Calculated properties

- V2Pd4Au3 (space group Immm): r²SCAN V/N 15.6 Å³/atom
- Ba2GaF7 (space group C2/c), treated as non-magnetic: r²SCAN+U V/N 15.8 Å³/atom
- PtTiF7 (space group P1): r²SCAN+rVV10 V/N 13.1 Å³/atom
- HfMoO5 (space group P4/n): r²SCAN+rVV10 V/N 14.2 Å³/atom
- 2H-TaS2: r²SCAN+rVV10 V/N 19.5 Å³/atom; vs expt.: volume 19.18 Å³/atom (diffraction)
- InMoO3 (space group P4/nmm): r²SCAN V/N 15.5 Å³/atom
- Ir6Ge (space group C2/m): r²SCAN V/N 14.8 Å³/atom
- Li2MgSiTe4 (space group C2/m): r²SCAN+rVV10 V/N 28.9 Å³/atom